2H delafossite CuAlO2, under 3 GPa by LAK => mean atomic volume 10.0 Å³ per atom [experiment: CuAlO2 (P63/mmc) at ambient pressure: volume = 9.99 Å³/atom (diffraction)]